Calculated properties

| Crystal | Symmetry | Case | expt. | Functional | Volume [Å³/atom] |
|---|---|---|---|---|---|
| double perovskite LiSr2ReO6 | Fm-3m | - | - | GGA-PBEsol | 12 |
| PbZn4S5 | R3m | - | - | PW91 | 23 |
| Mg2TiGeO6 | R3 | at 5 GPa | - | GGA-PBEsol | 10 |
| GeSi2 | C2/m | - | - | GGA-PBEsol | 21 |
| NbP | P63/mmc | - | - | PW91 | 16 |
| WMoGe2Si2 | Amm2 | - | - | r²SCAN | 14 |
| β-WSi2 | - | - | WSi2 (I4/mmm): volume = 13.48 Å³/atom (diffraction) | LDA | 13 |
| Sn5Se2Te3 | R-3m | -2.4% uniaxial strain along [0001] | - | r²SCAN | 30 |